Calculated properties

Q: What does DFT-PBE give for InGaTe2 (P4/mmm)?
A: The lowest optical phonon at the zone centre (negative if imaginary) is 34.68 cm⁻¹.

Task: estimate the DFT (LDA) result for SrSnO3 (Pm-3m) (on the lattice of SrTiO3).
Answer: shear modulus (Hill average) 144.3 GPa, Young's modulus (Hill average) 374.1 GPa, elastic constant C11 600.2 GPa, elastic constant C12 160.0 GPa and elastic constant C44 108.0 GPa

Task: estimate the DFT-PBE result for trigonal ordered Cd0.5Zn0.5Te (#156) ((0001) in-plane biaxial strain of +1.5%).
Answer: volume 34 Å³/atom

Q: What does GFN1-xTB (tight binding) give for AlB4N5 (R3m)?
A: The mean electron mass is 2.55 m_e.

Q: What does DFT-PBEsol give for tetragonal HfNbW2Mo4 (#123)?
A: The energy of formation is -0.1 eV/atom.

Q: What does PET-OMat-S (machine-learned potential) give for tetragonal Ca2TiMnO6 (#123) (remark: not the ground state)?
A: The shear modulus (Hill average) is 99.25 GPa, the Young's modulus (Hill average) is 245.8 GPa, the elastic constant C11 is 298.7 GPa, the elastic constant C12 is 81.39 GPa, the elastic constant C13 is 83.37 GPa and the elastic constant C33 is 314.9 GPa.

Task: estimate the DFT-PBE result for rhombohedral GaScO3 (#161).
Answer: mean electron mass 0.47 m_e

Q: What does DFT (LDA) give for rhombohedral HfZr2TiSe8 (#160)?
A: The calculated band gap is 0.0 eV.

Task: estimate the DFT-PBE result for rhombohedral alumina (Al2O3) (#148).
Answer: shear modulus (Hill average) 124.4 GPa, Young's modulus (Hill average) 305.7 GPa, elastic constant C11 438.5 GPa, elastic constant C12 122.3 GPa and elastic constant C13 67.10 GPa
In the lab, Al2O3 (phase not stated) shows a shear modulus of 163.4 GPa and a Young's modulus of 400 GPa (platelets).

Q: What does MACE-MPA-0 (machine-learned potential) give for monoclinic ordered Ge0.5Si0.5O2 (#12) (pressurized to 1.5 GPa)?
A: The volume is 9 Å³/atom.

Task: estimate the DFT (r2SCAN) result for monoclinic CoPt5GeSi5 (#6).
Answer: energy of formation -0.5 eV/atom

Task: estimate the hybrid DFT (HSE06) result for Sc3TaO7 (C2221).
Answer: calculated smallest direct gap 5.071 eV

Task: estimate the HSE06@PBE result for CdMgBr2I2 (Pmm2).
Answer: calculated smallest direct gap 3.335 eV

Q: What does PBE+D4 give for CaB6 (Pm-3m)?
A: The calculated band gap is 0.0 eV.
In the lab, it shows a band gap of 1.15 eV (cubic hexaboride, single crystal, ARPES combined with RIXS and x-ray absorption).

Q: What does DFT-PBEsol give for tetragonal ordered HgBr0.5I0.5 (#107)?
A: The volume is 32 Å³/atom.

Task: estimate the DFT-PBE result for orthorhombic Ni2AuSn (#63) (ε_[100] = +2.4%, uniaxial).
Answer: density of states within about 0.2 eV of the Fermi level 0.548 states/eV per atom

Q: What does DFT-PBEsol give for rhombohedral lanthanum zinc titanate (La2ZnTiO6) (#148) ((0001) in-plane biaxial strain of -3%)?
A: The calculated smallest direct gap is 2.960 eV.
In experiments on unstrained La2ZnTiO6 (P21/c), the band gap is 3.9 eV (powder, diffuse reflectance).

Q: What does DFT-PBEsol give for tetragonal manganese dioxide (MnO2) (#136) (in the TcO2 lattice)?
A: The net moment is 1.0 μB/atom.

Q: What does PET-OMat-S (machine-learned potential) give for Lu3Pt2NiBi3 (Imm2)?
A: The volume is 24 Å³/atom.

Q: What does DFT-PBEsol give for hexagonal SmOs3Pb2 (#191) (pressurized to 3 GPa)?
A: The lattice constant a is 5.616 Å, the lattice constant c is 4.390 Å, the density is 15.72 g/cm³, the mean distance to the nearest neighbour is 2.815 Å and the mean distance from the Sm site to its 18 nearest neighbours is 3.457 Å.

Q: What does hybrid DFT (HSE06) give for Pb2TiRuO6 (Pmm2) (-1.6% biaxial strain in the (001) plane)?
A: The largest spin moment on one atom is 1.099 μB.

Task: estimate the DFT-PBE result for In3GaAsSb3 (Pmm2).
Answer: volume 33 Å³/atom

Task: estimate the SCAN result for tetragonal Sr2HfRuO6 (#87) (remark: doubtful).
Answer: volume 13 Å³/atom

Task: estimate the hybrid DFT (HSE06) result for rhombohedral GeBiSbTe4 (#160) ((0001) in-plane biaxial strain of +1%) (remark: doubtful: the step to a band edge, which was taken from another method's bands, may not hold here).
Answer: calculated smallest direct gap 0.268 eV
In the lab, unstrained GeBiSbTe4 (trigonal, R-3m) shows a band gap of 0.2 eV.